Task: estimate the MACE-MPA-0 (machine-learned potential) result for orthorhombic InBAl2Sb2AsP [#25] (1/1 SL).
Answer: formation enthalpy 0.0 eV per atom

Task: estimate the revPBE result for cristobalite-like GeSe2 [#122] (remark: doubtful: it includes the strain energy of another functional's geometry).
Answer: formation enthalpy -0.2 eV per atom
Experiment gives GeSe2 (P21/c) a formation enthalpy of -102 kJ/mol (by combustion calorimetry in fluorine).

Q: What does PBEsol give for YScAl2N4 [Cm]?
A: The calculated VBM–CBM gap is 0.9 eV.

Task: estimate the PET-OMat-S (machine-learned potential) result for monoclinic ordered Hf0.25Ti0.25Zr0.5N [#8] (1/1 SL).
Answer: Debye temperature from elastic constants 586.0 K

Q: What does Stillinger-Weber (force field) give for rhombohedral ordered Cd0.5Zn0.25Hg0.25S0.5Se0.5 [#160] (1/1 SL)?
A: The cell volume per atom is 25 Å³ per atom.

Task: estimate the HSEsol result for an ultrathin sheet of MoTe2 (180°-twisted bilayer, Te-on-Te stacking).
Answer: ionization potential 5.3 eV

Task: estimate the PBE+D3 result for a sheet of SnTe2 (two layers, turned 180°, Te over Te) (remark: doubtful).
Answer: mean density of states in a window of roughly ±0.2 eV centred on EF 0.430 states/eV per atom

Q: What does PBEsol give for monoclinic ordered In0.25Ga0.75As0.5Sb0.5 [#6]?
A: The mean bond length at the Sb site for 4-fold coordination is 2.679 Å.

Q: What does LDA give for trigonal ordered ZnTe0.25S0.25Se0.5 [#156] (2/2 SL)?
A: The cell volume per atom is 22 Å³ per atom.

Q: What does PBEsol give for tetragonal ordered TiTa0.5Nb0.5Ru2 [#123] (2/2 SL)?
A: The calculated VBM–CBM gap is 0.0 eV.

Task: estimate the PBEsol result for rhombohedral PbHg2GeO6 [#148] (1/1 SL).
Answer: cell volume per atom 12 Å³ per atom

Q: What does SevenNet-l3i5 (machine-learned potential) give for orthorhombic SnAlNi2Cu3Ag [#25] (1/1 SL)?
A: The bulk modulus is 127 GPa.